Calculated properties

[PBEsol] rhombohedral ordered Ba₀.₅Sr₀.₅F₂ in R3̄m: CBM effective mass = 0.49 m_e
[r2SCAN+D3(BJ)] triclinic Bi1 Sb3 Se3 Te3 in P1, neutral Se-on-Sb antisite defect (Se_{Sb}) (next to 3 Se and 3 Te), cell size N_atoms = 30: mean radial displacement of the defect's first coordination shell (positive outward) = 0.009 Å, largest displacement of a host atom = 0.382 Å
[PBEsol] Pt2Mo-type VNi₂(001) surface in Immm, slab thickness = 3.8 Å: mean nearest-neighbour distance = 2.497 Å, slab thickness between the outermost nuclei = 2.531 Å, min. internuclear distance = 2.497 Å
[PBE+D3(BJ)] rhombohedral Ga1 In1 S1 Se1 in R3m: directionally averaged hole effective mass (harmonic mean) = 0.282 m_e, Hill shear modulus = 18.33 GPa, Young's modulus (Voigt–Reuss–Hill average) = 45.60 GPa, elastic modulus C11 = 79.87 GPa, elastic modulus C12 = 23.04 GPa
[PBEsol] trigonal Al1 In1 N3 Sc1 in P3m1, (0001) biaxial strain, ε∥ = -1.5%: a-axis lattice constant = 3.075 Å, lattice parameter c = 7.652 Å
[PBE+D3(BJ)] hexagonal ordered NbS₀.₅Se₁.₅ in P6̄m2: a-axis lattice constant = 3.398 Å, lattice parameter c = 24.78 Å
[PBE] zinc-blende CuCl(110) surface, slab thickness = 5.8 Å (remark: doubtful: the cells may differ in a second way, such as a distortion that only some of them made, so their differences needn't come from the stated change): mean nearest-neighbour distance = 2.259 Å, slab thickness between the outermost nuclei = 4.341 Å, min. internuclear distance = 2.233 Å
[WC] monoclinic Bi1 Sb2 Sc1 Se2 Te4 in Pm: directionally averaged hole effective mass (harmonic mean) = 0.399 m_e
[MACE-MPA-0 (machine-learned potential)] hexagonal Cu3 Sn1 in P6₃/mmc: enthalpy of formation = 0.01 eV/atom [experiment: Cu3 Sn1 (orthorhombic Cu3Ti type, Pmmn): formation enthalpy = -32.8 kJ/mol]
[PBEsol] zinc-blende CdSe(110) surface, slab thickness = 4.4 Å: ionization potential = 5.78 eV [experiment: CdSe (wurtzite, P63mc): ionisation energy = 6.62 eV ((110) face, photothreshold)]
[PBEsol] TiPt, (100) film, about 9 Å thick, with Pd for the outermost Pt: WF = 4.37 eV
[MACE-MPA-0 (machine-learned potential)] monoclinic Re2 S2 Sb1 in P2₁/m: enthalpy of formation = -0.18 eV/atom
[PBEsol] orthorhombic ordered Mg₀.₅Zn₀.₅O(010) surface in Pmc2₁, slab thickness = 16.8 Å: mean nearest-neighbour distance = 1.942 Å, slab thickness between the outermost nuclei = 14.92 Å, min. internuclear distance = 1.888 Å
[PBEsol] hexagonal Al1 In1 O3 in P6₃/mmc: enthalpy of formation = -2.33 eV/atom
[TPSS] tetragonal Ge1 Hf1 O8 Si1 Zr1 in I4̄m2 (remark: doubtful: it includes the strain energy of another functional's geometry): enthalpy of formation = -2.90 eV/atom
[PBE+D3(BJ)] CsI3 in Pnma, (001) surface, 15.1 Å film: calculated Eg^dir = 1.877 eV [experiment: bulk CsI3 (Pnma): band gap = 1.79 eV (single crystal)]
[PET-MAD-S 1.6 (machine-learned potential)] orthorhombic Be2 Ca1 Ge2 in Cmme, Al atom occupying a Ge lattice site (Al_{Ge}) (4-fold site), substituted fraction x = 1/12: substitutional energy = -0.04 eV
[rVV10] trigonal Hf1 S3 Se1 Sn1 in P3m1, As atom occupying a Se lattice site (As_{Se}), substituted fraction x = 1/4: a-axis lattice constant = 3.714 Å, lattice parameter c = 12.05 Å, average nearest-neighbor distance at the 3-coordinate dopant site = 2.766 Å, volume change per atom = -0.530 %
[HSE06@PBE] ilmenite-type ZnGeO₃(112̄0) surface, slab thickness = 7.5 Å: calculated band gap = 3.70 eV
[PET-OMAD-S (machine-learned potential)] CuPt-ordered GaAlAs2 in R3m, (11-20) surface, 6.0 Å film: surface energy σ = 0.74 J m-2
[PBEsol] bcc In(110) surface, slab thickness = 15.7 Å (remark: doubtful): D(E) averaged from about 0.2 eV below to about 0.2 eV above EF = 0.565 states/eV per atom
[LDA] trigonal Al6 As3 N2 P1 in P31m: enthalpy of formation = -0.68 eV/atom
[r2SCAN] Li2GaPTe, (110) film, about 10 Å thick (on the ordered crystal's own axes), with Ag for the outermost Li: WF = 4.81 eV
[SevenNet-l3i5 (machine-learned potential)] monoclinic La1 O8 Ta2 Y1 in P2: enthalpy of formation = -3.25 eV/atom